crystal; symmetry; case; functional; remark; computed min. direct gap [eV]; lab value
MgCdSe2; P3m1; on the lattice of MgZnSe2; PBE; -; 1.672; -
zinc-blende GaAs; F-43m; -; PBE; doubtful: the gap is so narrow that the bands may be crossed or inverted; 0.061; band gap = 1.35 eV (direct)
Cs2PbCl6; Fm-3m; +1.2% biaxial strain in the (001) plane; HSE06; -; 2.550; -
β-Li₃Sb; -; under an applied pressure of 1.5 GPa; PBE0@PBE; -; 3.937; Li3Sb (Fm-3m): smallest direct gap = 3.1 eV (film, optical)
Li2CN2; I4/mmm; +3.6% shear strain between [100] and [001]; HSE06@PBE; -; 4.846; -
alpha-Zr₂N₂S; -; -; HSE03; -; 2.419; -
rhombohedral Al₄C₃; -; -; LDA; -; 1.980; -
cubic SrF₂; -; under an applied pressure of 12 GPa; revPBE; -; 8.160; -
trigonal Pb₂MgS₂Se; P-3m1; -; SCAN; -; 1.093; -
cubic AlAs; -; under biaxial strain of +1.6% in the (111) plane, other dimensions fixed; HSE03; -; 2.297; unstrained AlAs (F-43m): smallest direct gap = 3.02 eV
rock-salt LiF; -; -0.5% (111) biaxial strain; PBE0@PBE; -; 12.36; unstrained LiF (rock salt, Fm-3m): band gap = 13.7 eV (mostly low-temperature values)
hexagonal KZnSb; P6₃/mmc; -; LDA; -; 0.690; -
cubic BAs; -; -; PBE+D3(BJ); -; 3.300; smallest direct gap = 4.12 eV (298 K, ellipsometry)
rhombohedral ordered Ge₀.₂₅Si₀.₇₅; R3m; -; HSE06@PBE; -; 1.769; -
zinc-blende ZnS; -; under an applied pressure of 1.5 GPa; PBE0@PBE; -; 4.244; ZnS (zincblende, F-43m) at ambient pressure: band gap = 3.66 eV (300 K, direct)
layered hexagonal MgMoN₂; -; under an applied pressure of 16 GPa; GW (G0W0 from PBE); -; 2.220; -
tetragonal ordered Mg₀.₂₅Zn₀.₇₅Te; I-42m; -; PBEsol; -; 1.412; Mg0.25Zn0.75Te (alloy, F-43m): band gap = 2.4 eV (UV-vis-NIR transmittance)
B3 BeSe; -; -1.5% (001) biaxial strain; HSE06@PBE; -; 5.590; unstrained BeSe (zincblende, F-43m): smallest direct gap = 5.5 eV (direct gap at zone centre)
cristobalite-type BPO₄; -; -; HSE06@PBE; -; 9.792; -
anatase TiO2; I41/amd; +2% biaxial strain in the (001) plane, other dimensions held; r2SCAN; -; 2.741; unstrained TiO2 (anatase, I41/amd): smallest direct gap = 3.98 eV (experiment quoted from earlier work)
antifluorite Rb2Te; Fm-3m; -; HSE06; -; 2.804; -
rhombohedral KO₃Nb; -; -; HSE06@PBE; -; 4.827; -
B3 ZnO; -; under biaxial strain of +2% in the (001) plane, other dimensions fixed; PBE0@PBE; -; 3.047; unstrained ZnO (zinc blende, F-43m): band gap = 3.27 eV
zinc-blende SnC; -; -; LDA; -; 0.823; -
trigonal PbNb₂O₆; P-31m; -; HSE06@PBE; -; 3.938; -
rhombohedral AlBNAs; R3m; -; HSE06+D3(BJ); -; 1.457; -
delafossite CuGaO₂; -; +2% (0001) biaxial strain; HSE06; -; 3.690; unstrained CuGaO2 (Pna21): band gap = 1.47 eV (powder, diffuse reflectance absorption edge)
zinc-blende AlP; F-43m; +1% (001) biaxial strain; GW (G0W0 from PBE); -; 3.986; unstrained AlP (F-43m): smallest direct gap = 3.56 eV (300 K)
CuAu-ordered GaAlN2; P-4m2; -; HSE06@PBE; -; 4.162; -
rhombohedral ordered Hg₀.₅Cd₀.₅S; R3m; -; HSE06@PBE; -; 1.078; -
tetragonal ordered AlP₀.₅Sb₀.₅; P-4m2; uniaxially strained by +1.2% along [110]; GW (G0W0 from PBE); -; 1.180; -
rhombohedral NaNCO; R3m; under biaxial strain of +2% in the (0001) plane, other dimensions fixed; PBE; -; 4.693; -